Computed values

[r2SCAN, quasi-harmonic to first order] tetragonal Ca2AlO4 (space group #139): mean linear thermal expansion coefficient at 300 K from r2SCAN = 13.1 10⁻⁶/K, r²SCAN mean coefficient of linear thermal expansion (CLTE) between 300 and 1000 K = 14.7 10⁻⁶/K, mode-averaged Grüneisen parameter at 300 K calculated with the r²SCAN functional = 1.84, constant-volume thermal pressure coefficient at 300 K from the r2SCAN functional = 5.39 MPa/K
[r2SCAN+rVV10, quasi-harmonic to first order] trigonal NaC3 (space group #164): mean linear thermal expansion coefficient at 300 K from r2SCAN = 21.9 10⁻⁶/K, mode-averaged Grüneisen parameter at 300 K calculated with the r²SCAN functional = 1.25, constant-volume thermal pressure coefficient at 300 K from the r2SCAN functional = 1.78 MPa/K
[r2SCAN, quasi-harmonic to first order] rhombohedral CoBO3 (space group #167): mean linear thermal expansion coefficient at 300 K from r2SCAN = 5.0 10⁻⁶/K, r²SCAN mean coefficient of linear thermal expansion (CLTE) between 300 and 1000 K = 6.9 10⁻⁶/K, mode-averaged Grüneisen parameter at 300 K calculated with the r²SCAN functional = 1.14, constant-volume thermal pressure coefficient at 300 K from the r2SCAN functional = 3.43 MPa/K
[r2SCAN, quasi-harmonic to first order] ZrSn2O6 (space group Pbcn): mean linear thermal expansion coefficient at 300 K from r2SCAN = 3.3 10⁻⁶/K, r²SCAN mean coefficient of linear thermal expansion (CLTE) between 300 and 1000 K = 4.6 10⁻⁶/K, mode-averaged Grüneisen parameter at 300 K calculated with the r²SCAN functional = 0.71, constant-volume thermal pressure coefficient at 300 K from the r2SCAN functional = 1.83 MPa/K
[r2SCAN, quasi-harmonic to first order] calcite-type GaBO3 (space group R-3c): mean linear thermal expansion coefficient at 300 K from r2SCAN = 6.0 10⁻⁶/K, r²SCAN mean coefficient of linear thermal expansion (CLTE) between 300 and 1000 K = 7.6 10⁻⁶/K, mode-averaged Grüneisen parameter at 300 K calculated with the r²SCAN functional = 1.25, constant-volume thermal pressure coefficient at 300 K from the r2SCAN functional = 3.64 MPa/K
[r2SCAN, quasi-harmonic to first order] tetragonal CoGa4Al (space group #140): mean linear thermal expansion coefficient at 300 K from r2SCAN = 16.0 10⁻⁶/K, r²SCAN mean coefficient of linear thermal expansion (CLTE) between 300 and 1000 K = 16.6 10⁻⁶/K, mode-averaged Grüneisen parameter at 300 K calculated with the r²SCAN functional = 1.84, constant-volume thermal pressure coefficient at 300 K from the r2SCAN functional = 4.69 MPa/K
[r2SCAN+rVV10, quasi-harmonic to first order] SnONH (space group C2/m): mean linear thermal expansion coefficient at 300 K from r2SCAN = 6.8 10⁻⁶/K, r²SCAN mean coefficient of linear thermal expansion (CLTE) between 300 and 1000 K = 8.9 10⁻⁶/K, mode-averaged Grüneisen parameter at 300 K calculated with the r²SCAN functional = 0.67, constant-volume thermal pressure coefficient at 300 K from the r2SCAN functional = 1.46 MPa/K, αa (300 K, r2SCAN) = 10.9 10⁻⁶/K, axial thermal expansivity along b at T = 300 K from r²SCAN = 4.6 10⁻⁶/K
[r2SCAN, quasi-harmonic to first order] weberite lead antimonate (space group #46): mean linear thermal expansion coefficient at 300 K from r2SCAN = 4.3 10⁻⁶/K, r²SCAN mean coefficient of linear thermal expansion (CLTE) between 300 and 1000 K = 5.3 10⁻⁶/K, mode-averaged Grüneisen parameter at 300 K calculated with the r²SCAN functional = 0.68, constant-volume thermal pressure coefficient at 300 K from the r2SCAN functional = 1.58 MPa/K
[r2SCAN, quasi-harmonic to first order] trigonal ScInGa2S6 (space group #144): mean linear thermal expansion coefficient at 300 K from r2SCAN = 9.1 10⁻⁶/K, r²SCAN mean coefficient of linear thermal expansion (CLTE) between 300 and 1000 K = 9.9 10⁻⁶/K, mode-averaged Grüneisen parameter at 300 K calculated with the r²SCAN functional = 0.51, constant-volume thermal pressure coefficient at 300 K from the r2SCAN functional = 0.79 MPa/K
[r2SCAN, quasi-harmonic to first order] L12 Fe3Ga (space group Pm-3m): mean linear thermal expansion coefficient at 300 K from r2SCAN = 12.6 10⁻⁶/K, r²SCAN mean coefficient of linear thermal expansion (CLTE) between 300 and 1000 K = 13.8 10⁻⁶/K, mode-averaged Grüneisen parameter at 300 K calculated with the r²SCAN functional = 1.93, constant-volume thermal pressure coefficient at 300 K from the r2SCAN functional = 6.14 MPa/K
[r2SCAN, quasi-harmonic to first order] rhombohedral YBO3 (yttrium borate) (space group #167): mean linear thermal expansion coefficient at 300 K from r2SCAN = 2.4 10⁻⁶/K, r²SCAN mean coefficient of linear thermal expansion (CLTE) between 300 and 1000 K = 3.5 10⁻⁶/K, mode-averaged Grüneisen parameter at 300 K calculated with the r²SCAN functional = 0.44, constant-volume thermal pressure coefficient at 300 K from the r2SCAN functional = 1.01 MPa/K
[r2SCAN, quasi-harmonic to first order] tetragonal LiMgMn2GeAs (space group #99): mean linear thermal expansion coefficient at 300 K from r2SCAN = 18.8 10⁻⁶/K, mode-averaged Grüneisen parameter at 300 K calculated with the r²SCAN functional = 1.40, constant-volume thermal pressure coefficient at 300 K from the r2SCAN functional = 3.10 MPa/K
[r2SCAN, quasi-harmonic to first order] Zn4Ta2O9 (space group P-3c1): mean linear thermal expansion coefficient at 300 K from r2SCAN = 9.8 10⁻⁶/K, r²SCAN mean coefficient of linear thermal expansion (CLTE) between 300 and 1000 K = 11.0 10⁻⁶/K, mode-averaged Grüneisen parameter at 300 K calculated with the r²SCAN functional = 1.71, constant-volume thermal pressure coefficient at 300 K from the r2SCAN functional = 5.08 MPa/K
[r2SCAN, quasi-harmonic to first order] cubic TiTaCoNi (space group #216): mean linear thermal expansion coefficient at 300 K from r2SCAN = 5.5 10⁻⁶/K, r²SCAN mean coefficient of linear thermal expansion (CLTE) between 300 and 1000 K = 5.7 10⁻⁶/K, mode-averaged Grüneisen parameter at 300 K calculated with the r²SCAN functional = 1.08, constant-volume thermal pressure coefficient at 300 K from the r2SCAN functional = 3.10 MPa/K
[r2SCAN, quasi-harmonic to first order] modderite (cobalt arsenide): mean linear thermal expansion coefficient at 300 K from r2SCAN = 12.1 10⁻⁶/K, r²SCAN mean coefficient of linear thermal expansion (CLTE) between 300 and 1000 K = 12.8 10⁻⁶/K, mode-averaged Grüneisen parameter at 300 K calculated with the r²SCAN functional = 1.93, constant-volume thermal pressure coefficient at 300 K from the r2SCAN functional = 5.63 MPa/K
[r2SCAN, quasi-harmonic to first order] Sc2Fe3Co (space group P4332): mean linear thermal expansion coefficient at 300 K from r2SCAN = 9.4 10⁻⁶/K, r²SCAN mean coefficient of linear thermal expansion (CLTE) between 300 and 1000 K = 10.0 10⁻⁶/K, mode-averaged Grüneisen parameter at 300 K calculated with the r²SCAN functional = 1.34, constant-volume thermal pressure coefficient at 300 K from the r2SCAN functional = 3.54 MPa/K
[r2SCAN+rVV10, quasi-harmonic to first order] tetragonal K3Na3Bi2 (space group #115): mean linear thermal expansion coefficient at 300 K from r2SCAN = 38.5 10⁻⁶/K, mode-averaged Grüneisen parameter at 300 K calculated with the r²SCAN functional = 1.59, constant-volume thermal pressure coefficient at 300 K from the r2SCAN functional = 2.00 MPa/K
[r2SCAN, quasi-harmonic to first order] orthorhombic NiZn2 (space group #71): mean linear thermal expansion coefficient at 300 K from r2SCAN = 16.8 10⁻⁶/K, r²SCAN mean coefficient of linear thermal expansion (CLTE) between 300 and 1000 K = 17.5 10⁻⁶/K, mode-averaged Grüneisen parameter at 300 K calculated with the r²SCAN functional = 2.15, constant-volume thermal pressure coefficient at 300 K from the r2SCAN functional = 6.92 MPa/K
[r2SCAN, quasi-harmonic to first order] hexagonal Hf2TiTaAl3 (space group #183): mean linear thermal expansion coefficient at 300 K from r2SCAN = 7.5 10⁻⁶/K, r²SCAN mean coefficient of linear thermal expansion (CLTE) between 300 and 1000 K = 8.0 10⁻⁶/K, mode-averaged Grüneisen parameter at 300 K calculated with the r²SCAN functional = 1.40, constant-volume thermal pressure coefficient at 300 K from the r2SCAN functional = 3.02 MPa/K
[r2SCAN, quasi-harmonic to first order] Os15PdSi16 (space group R3): mean linear thermal expansion coefficient at 300 K from r2SCAN = 4.4 10⁻⁶/K, r²SCAN mean coefficient of linear thermal expansion (CLTE) between 300 and 1000 K = 4.6 10⁻⁶/K, mode-averaged Grüneisen parameter at 300 K calculated with the r²SCAN functional = 0.99, constant-volume thermal pressure coefficient at 300 K from the r2SCAN functional = 2.67 MPa/K
[r2SCAN, quasi-harmonic to first order] PbCeN (space group P4/nmm): mean linear thermal expansion coefficient at 300 K from r2SCAN = 16.2 10⁻⁶/K, r²SCAN mean coefficient of linear thermal expansion (CLTE) between 300 and 1000 K = 17.8 10⁻⁶/K, mode-averaged Grüneisen parameter at 300 K calculated with the r²SCAN functional = 1.59, constant-volume thermal pressure coefficient at 300 K from the r2SCAN functional = 2.64 MPa/K
[r2SCAN, quasi-harmonic to first order] rhombohedral Si6BAs (space group #160): mean linear thermal expansion coefficient at 300 K from r2SCAN = 3.8 10⁻⁶/K, r²SCAN mean coefficient of linear thermal expansion (CLTE) between 300 and 1000 K = 5.0 10⁻⁶/K, mode-averaged Grüneisen parameter at 300 K calculated with the r²SCAN functional = 0.64, constant-volume thermal pressure coefficient at 300 K from the r2SCAN functional = 1.13 MPa/K
[r2SCAN, quasi-harmonic to first order] rhombohedral ZrTi4C5 (space group #166): mean linear thermal expansion coefficient at 300 K from r2SCAN = 6.4 10⁻⁶/K, r²SCAN mean coefficient of linear thermal expansion (CLTE) between 300 and 1000 K = 7.9 10⁻⁶/K, mode-averaged Grüneisen parameter at 300 K calculated with the r²SCAN functional = 1.73, constant-volume thermal pressure coefficient at 300 K from the r2SCAN functional = 4.73 MPa/K
[r2SCAN, quasi-harmonic to first order] cubic ScNi (space group #221): mean linear thermal expansion coefficient at 300 K from r2SCAN = 12.0 10⁻⁶/K, r²SCAN mean coefficient of linear thermal expansion (CLTE) between 300 and 1000 K = 12.6 10⁻⁶/K, mode-averaged Grüneisen parameter at 300 K calculated with the r²SCAN functional = 1.62, constant-volume thermal pressure coefficient at 300 K from the r2SCAN functional = 4.13 MPa/K
[r2SCAN, quasi-harmonic to first order] rhombohedral CaSnN2 (space group #166): mean linear thermal expansion coefficient at 300 K from r2SCAN = 8.8 10⁻⁶/K, r²SCAN mean coefficient of linear thermal expansion (CLTE) between 300 and 1000 K = 10.2 10⁻⁶/K, mode-averaged Grüneisen parameter at 300 K calculated with the r²SCAN functional = 1.61, constant-volume thermal pressure coefficient at 300 K from the r2SCAN functional = 4.05 MPa/K
[r2SCAN, quasi-harmonic to first order] tetragonal CaIrSi3 (space group #107): mean linear thermal expansion coefficient at 300 K from r2SCAN = 10.2 10⁻⁶/K, r²SCAN mean coefficient of linear thermal expansion (CLTE) between 300 and 1000 K = 11.1 10⁻⁶/K, mode-averaged Grüneisen parameter at 300 K calculated with the r²SCAN functional = 1.62, constant-volume thermal pressure coefficient at 300 K from the r2SCAN functional = 3.51 MPa/K
[r2SCAN, quasi-harmonic to first order] Na6ZnO4 (space group P63mc): mean linear thermal expansion coefficient at 300 K from r2SCAN = 19.9 10⁻⁶/K, mode-averaged Grüneisen parameter at 300 K calculated with the r²SCAN functional = 1.26, constant-volume thermal pressure coefficient at 300 K from the r2SCAN functional = 3.49 MPa/K
[r2SCAN, quasi-harmonic to first order] orthorhombic Tm2BeB3C2 (space group #26): mean linear thermal expansion coefficient at 300 K from r2SCAN = 6.6 10⁻⁶/K, r²SCAN mean coefficient of linear thermal expansion (CLTE) between 300 and 1000 K = 8.4 10⁻⁶/K, mode-averaged Grüneisen parameter at 300 K calculated with the r²SCAN functional = 1.30, constant-volume thermal pressure coefficient at 300 K from the r2SCAN functional = 3.26 MPa/K
[r2SCAN, quasi-harmonic to first order] hexagonal diamond silicon: mean linear thermal expansion coefficient at 300 K from r2SCAN = 2.8 10⁻⁶/K, r²SCAN mean coefficient of linear thermal expansion (CLTE) between 300 and 1000 K = 3.8 10⁻⁶/K, mode-averaged Grüneisen parameter at 300 K calculated with the r²SCAN functional = 0.48, constant-volume thermal pressure coefficient at 300 K from the r2SCAN functional = 0.79 MPa/K [experimental value: Si (Fd-3m): linear thermal expansion coefficient 2.6 10⁻⁶/K (substrate), Grüneisen parameter 0.466 (295 K, from compiled thermal expansion)]
[r2SCAN, quasi-harmonic to first order] YReCo (space group Imma): mean linear thermal expansion coefficient at 300 K from r2SCAN = 8.3 10⁻⁶/K, r²SCAN mean coefficient of linear thermal expansion (CLTE) between 300 and 1000 K = 8.6 10⁻⁶/K, mode-averaged Grüneisen parameter at 300 K calculated with the r²SCAN functional = 1.50, constant-volume thermal pressure coefficient at 300 K from the r2SCAN functional = 3.49 MPa/K
[r2SCAN, quasi-harmonic to first order] AuGe2 (space group Pbca): mean linear thermal expansion coefficient at 300 K from r2SCAN = 12.6 10⁻⁶/K, r²SCAN mean coefficient of linear thermal expansion (CLTE) between 300 and 1000 K = 13.2 10⁻⁶/K, mode-averaged Grüneisen parameter at 300 K calculated with the r²SCAN functional = 1.67, constant-volume thermal pressure coefficient at 300 K from the r2SCAN functional = 3.41 MPa/K, αa (300 K, r2SCAN) = 14.7 10⁻⁶/K, axial thermal expansivity along b at T = 300 K from r²SCAN = 14.2 10⁻⁶/K
[r2SCAN, quasi-harmonic to first order] tetragonal Na5Tb4Si4O16F (space group #82): mean linear thermal expansion coefficient at 300 K from r2SCAN = 10.1 10⁻⁶/K, r²SCAN mean coefficient of linear thermal expansion (CLTE) between 300 and 1000 K = 11.4 10⁻⁶/K, mode-averaged Grüneisen parameter at 300 K calculated with the r²SCAN functional = 1.37, constant-volume thermal pressure coefficient at 300 K from the r2SCAN functional = 3.46 MPa/K